rev-vdW-DF2 gives GeSnO2 (space group P4mm, tetragonal) an electron effective mass of 0.28 m_e.

GGA-PBEsol gives GeSiO4 (space group Cmmm, orthorhombic) ([100] axis strained uniaxially by +2.4%) (remark: without LO-TO splitting) a highest zone-center phonon of 854 cm-1.

GGA-PBEsol predicts that CaCu5-type LaCo5 (space group P6/mmm) has a magnetic moment of 1.16 μB/atom. In experiments on LaCo5 (P6/mmm), the saturation moment per atom is 1.18 μB (CaCu5 type).

PET-MAD-S 1.6+D3(BJ) (machine-learned potential) predicts that 3R-MoSe2 (biaxially strained by -3% in the (0001) plane) (remark: without LO-TO splitting) has a highest zone-center phonon of 365 cm-1. Measurements on MoSe2 (bilayer, P63/mmc) find a highest zone-centre phonon of 354 cm⁻¹ (few layers, 2 layers, 4 K, near-resonant Raman).